monoclinic Mg4Se3Te (Cm), +1% uniaxial strain along [010] by r²SCAN -> length of lattice vector a 15.75 Å, unit cell dimension b 4.357 Å, length of lattice vector c 7.423 Å, ρ 3.407 g/cm³, nearest-neighbor distance averaged over all atoms 2.604 Å, shortest Mg–neighbor distance in the first coordination shell 2.568 Å
monoclinic scandium indium gallium nitride (ScInGa2N4) (P2/m), +2% uniaxial strain along [001] by r²SCAN -> length of lattice vector a 5.409 Å, unit cell dimension b 3.112 Å, length of lattice vector c 5.504 Å, ρ 6.797 g/cm³, nearest-neighbor distance averaged over all atoms 2.172 Å, shortest N–neighbor distance in the first coordination shell 2.119 Å
10H-carborundum (P3m1), -1% uniaxial strain along [0001] by r²SCAN -> length of lattice vector a 3.081 Å, length of lattice vector c 24.93 Å, ρ 3.249 g/cm³, nearest-neighbor distance averaged over all atoms 1.877 Å, shortest Si–neighbor distance in the first coordination shell 1.875 Å, longest Si–neighbour distance in the first coordination sphere 1.884 Å; vs measured: unstrained SiC (10H, P3m1): a = 3.08, c = 25.18 Å; unstrained SiC (α, P63mc): density = 3.18 g/cm³ (single crystal, whisker)
tetragonal chromium tungsten antimonide (Cr3WSb8) (P422), -1.2% biaxial strain in the (110) plane by r²SCAN -> length of lattice vector a 6.606 Å, length of lattice vector c 5.907 Å, ρ 8.465 g/cm³, nearest-neighbor distance averaged over all atoms 2.861 Å, shortest Cr–neighbor distance in the first coordination shell 2.876 Å, longest Cr–neighbour distance in the first coordination sphere 2.973 Å
rhombohedral calcium bismuth zirconium oxide (CaBi2ZrO6) (R3), at 1.5 GPa by r²SCAN -> length of lattice vector a 5.906 Å, length of lattice vector c 14.70 Å, ρ 7.240 g/cm³, nearest-neighbor distance averaged over all atoms 2.160 Å, shortest Zr–neighbor distance in the first coordination shell 2.046 Å, longest Zr–neighbour distance in the first coordination sphere 2.196 Å
zinc-blende CdS (F-43m) by r²SCAN -> length of lattice vector a 5.883 Å, ρ 4.712 g/cm³, nearest-neighbor distance averaged over all atoms 2.548 Å, average bond length from Cd to its 4 closest atoms 2.548 Å; vs measured: a = 5.818 Å (β (cubic)), density = 4.87 g/cm³ (β, zincblende)
AlSb (F-43m), -2% uniaxial strain along [111] by r²SCAN -> length of lattice vector a 6.160 Å, ρ 4.228 g/cm³, nearest-neighbor distance averaged over all atoms 2.651 Å, shortest Sb–neighbor distance in the first coordination shell 2.651 Å, longest Sb–neighbour distance in the first coordination sphere 2.673 Å, average lateral strain 0.425 %; vs measured: unstrained AlSb (F-43m): density = 4.18 g/cm³ (solid at its melting point); unstrained AlSb (zincblende, F-43m): a = 6.13 Å (293 K)
BaSr2TiSn2O9 (P3m1) by r²SCAN -> length of lattice vector a 5.710 Å, length of lattice vector c 6.982 Å, ρ 6.249 g/cm³, nearest-neighbor distance averaged over all atoms 2.158 Å
Zn2SnTe2Se2 (P2), at 6 GPa by r²SCAN -> length of lattice vector a 5.678 Å, unit cell dimension b 5.570 Å, length of lattice vector c 5.686 Å, ρ 6.121 g/cm³, nearest-neighbor distance averaged over all atoms 2.478 Å
La2PtAl3 (R-3m), at 2 GPa by r²SCAN -> length of lattice vector a 5.633 Å, length of lattice vector c 13.56 Å, ρ 7.404 g/cm³, nearest-neighbor distance averaged over all atoms 2.946 Å, shortest La–neighbor distance in the first coordination shell 3.270 Å, longest La–neighbour distance in the first coordination sphere 3.451 Å
post-perovskite CaPtO3 by r²SCAN -> length of lattice vector a 3.151 Å, unit cell dimension b 9.911 Å, length of lattice vector c 7.373 Å, ρ 8.169 g/cm³, nearest-neighbor distance averaged over all atoms 2.087 Å, average bond length from Pt to its 6 closest atoms 2.042 Å; vs measured: a = 3.126, b = 9.92, c = 7.351 Å (diffraction, on the paper's own axes)
cubic Ag3SO4F (P-43m), at 4 GPa by HSE -> length of lattice vector a 4.961 Å, ρ 5.967 g/cm³, nearest-neighbor distance averaged over all atoms 1.913 Å, shortest O–neighbor distance in the first coordination shell 1.474 Å, longest O–neighbour distance in the first coordination sphere 1.474 Å, volume change -5.566 %
rhombohedral CdZn4Se4Te (R3m), at 1.5 GPa by r²SCAN -> length of lattice vector a 4.077 Å, length of lattice vector c 50.76 Å, ρ 5.572 g/cm³, nearest-neighbor distance averaged over all atoms 2.477 Å, shortest Te–neighbor distance in the first coordination shell 2.607 Å, longest Te–neighbour distance in the first coordination sphere 2.723 Å
orthorhombic MnFeInGa intermetallic (Pmmm) by r²SCAN -> length of lattice vector a 3.905 Å, unit cell dimension b 3.960 Å, length of lattice vector c 4.017 Å, ρ 7.895 g/cm³, nearest-neighbor distance averaged over all atoms 2.781 Å, shortest In–neighbor distance in the first coordination shell 2.781 Å
tetragonal tin silicide (SnSi5) (I-4m2), +1.5% uniaxial strain along [001] by r²SCAN -> length of lattice vector a 3.953 Å, length of lattice vector c 17.21 Å, ρ 3.201 g/cm³, nearest-neighbor distance averaged over all atoms 2.413 Å, shortest Sn–neighbor distance in the first coordination shell 2.557 Å, longest Sn–neighbour distance in the first coordination sphere 2.557 Å
orthorhombic ruthenium iridium oxide (RuIrO4) (Cmmm) by r²SCAN -> length of lattice vector a 6.336 Å, unit cell dimension b 6.340 Å, length of lattice vector c 3.137 Å, ρ 9.417 g/cm³, nearest-neighbor distance averaged over all atoms 1.948 Å
CdI2-type hafnium(IV) telluride, at 1 GPa by r2SCAN+D3(BJ) -> length of lattice vector a 3.943 Å, length of lattice vector c 6.617 Å, ρ 8.083 g/cm³, nearest-neighbor distance averaged over all atoms 2.870 Å, shortest Hf–neighbor distance in the first coordination shell 2.870 Å, longest Hf–neighbour distance in the first coordination sphere 2.870 Å; vs measured: HfTe2 (CdI2 type, P-3m1) at ambient pressure: a = 3.951, c = 6.659 Å
3C-aluminium nitride, -1% uniaxial strain along [111] by r²SCAN -> length of lattice vector a 4.357 Å, ρ 3.292 g/cm³, nearest-neighbor distance averaged over all atoms 1.880 Å, shortest Al–neighbor distance in the first coordination shell 1.880 Å, longest Al–neighbour distance in the first coordination sphere 1.889 Å, average lateral strain 0.148 %; vs measured: unstrained AlN (P63mc): density = 3.3 g/cm³ (ceramic, AlN > 97%); unstrained AlN (zincblende, F-43m): a = 4.38 Å (metastable polytype)
hexagonal molybdenum(IV) telluride by r2SCAN+rVV10 -> length of lattice vector a 3.542 Å, length of lattice vector c 14.18 Å, ρ 7.569 g/cm³, nearest-neighbor distance averaged over all atoms 2.721 Å, shortest Mo–neighbor distance in the first coordination shell 2.721 Å, longest Mo–neighbour distance in the first coordination sphere 2.721 Å; vs measured: a = 3.518, c = 13.974 Å (2H, literature diffraction data), density = 7.7 g/cm³
stibnite Sb2S3 (Pnma), +1% uniaxial strain along [001] by HSE06+D3 -> length of lattice vector a 11.51 Å, unit cell dimension b 3.805 Å, length of lattice vector c 11.30 Å, ρ 4.559 g/cm³, nearest-neighbor distance averaged over all atoms 2.482 Å, shortest Sb–neighbor distance in the first coordination shell 2.446 Å; vs measured: Sb2S3 (Pnma): a = 11.32, b = 3.833, c = 11.233 Å (diffraction, on the paper's own axes); unstrained Sb2S3 (orthorhombic, Pnma): density = 4.562 g/cm³ (298 K)
rhombohedral PbBrI (R-3m), at 2 GPa by HSE06+D3 -> length of lattice vector a 4.422 Å, length of lattice vector c 38.18 Å, ρ 6.381 g/cm³, nearest-neighbor distance averaged over all atoms 3.100 Å, shortest I–neighbor distance in the first coordination shell 3.183 Å, longest I–neighbour distance in the first coordination sphere 3.183 Å
tetragonal CoNi2 intermetallic (I4/mmm), -1% biaxial strain in the (001) plane by r²SCAN -> length of lattice vector a 2.422 Å, length of lattice vector c 10.69 Å, ρ 9.339 g/cm³, nearest-neighbor distance averaged over all atoms 2.422 Å, shortest Ni–neighbor distance in the first coordination shell 2.422 Å, longest Ni–neighbour distance in the first coordination sphere 2.479 Å
Pt2Mo-type VNi2 (Immm) by GGA-PBEsol -> length of lattice vector a 2.494 Å, unit cell dimension b 3.523 Å, length of lattice vector c 7.505 Å, ρ 8.479 g/cm³, nearest-neighbor distance averaged over all atoms 2.488 Å; vs measured: a = 2.559, b = 3.549, c = 7.641 Å (diffraction, on the paper's own axes)
orthorhombic MoCo2 intermetallic (Cmcm), at 20 GPa by r²SCAN -> length of lattice vector a 2.542 Å, unit cell dimension b 12.98 Å, length of lattice vector c 4.019 Å, ρ 10.71 g/cm³, nearest-neighbor distance averaged over all atoms 2.471 Å, shortest Mo–neighbor distance in the first coordination shell 2.466 Å